First-principles data

When Zn₈SeTe₇ (Pmm2) (+2.4% [100]/[001] shear strain) is calculated with BEEF-vdW, the absorption edge at α = 10 μm⁻¹ is 2.408 eV, the R at 589 nm is 30.68 %, the n at 589 nm is 3.462 and the n at 193 nm is 1.474.

We ran GFN1-xTB (tight binding) on 1T-NbS2 (P-3m1) (-2.4% uniaxial strain along [1-100]) and found that its average DOS within approximately ±0.2 eV of the Fermi level is 1.068 states/eV per atom, its average Fermi velocity is 2.237 10⁵ m/s, its strain energy is 2.451 meV/atom and its applied uniaxial stress (σ > 0 for tension) is -2.397 GPa.

We ran DFT (PBEsol) on intermetallic TiPt₈ (I4/mmm) and found that its average volume per atom is 15 Å³ per atom. Measurements on it find a volume of 14.96 Å³/atom (diffraction).

When the strontium selenide SrSe₂ (Pnma) is calculated with r2SCAN meta-GGA (remark: doubtful: the k-mesh, or the interpolation on it, may be too coarse), the calculated electronic band gap is 0.3 eV.

When C₈H₄Cl₂O₂ (C2/c) is calculated with rVV10, the formation energy from the elements is -0.2 eV atom⁻¹.

We ran PBEsol+DMFT on ZnTiLa₂As₂O₂ (P4̄m2) and found that its largest long-lived d-shell local moment in the paramagnetic state is 0.477 μB, its largest instantaneous d-shell moment m_inst is 1.696 μB and its m*/m_band is 1.339.

When CsPo (Pbam) (+1% equibiaxial strain in (001)) is calculated with DFT (PBEsol), the calculated electronic band gap is 0.7 eV.

When the magnesium titanium fluoride MgTiF₆ (P3̄1c) (uniaxially strained by +3% along [0001]) is calculated with DFT (PBEsol), the calculated lowest direct bandgap is 4.837 eV.

When Al₂SeSCl₂ (Pm) (uniaxially strained by +1.2% along [010]) is calculated with GW (G0W0@HSE06), the calculated electronic band gap is 6.0 eV.

When MnWC2 (P63/mmc) (on the lattice of MnWN2) is calculated with r2SCAN meta-GGA, the average DOS within approximately ±0.2 eV of the Fermi level is 0.218 states/eV per atom and the largest atomic spin magnetic moment is 3.125 μB.

When intermetallic In₉SnBi₂ (P4/mmm) (-0.5% equibiaxial strain in (001)) is calculated with DFT (PBEsol), the average DOS within approximately ±0.4 eV of the Fermi level is 0.498 states/eV per atom.

We ran EAM (force field) on intermetallic TiCo₂NiAl₂ (Amm2) and found that its lowest optical-branch frequency at the BZ center (negative for an imaginary mode) is -76.82 cm-1.